DFT results

Within r2SCAN, Na2Ni2B12O21 (space group C2/c) is found to have a mean atomic volume of 9.8 Å³ per atom. Measurements on it find a volume of 9.78 Å³/atom (diffraction).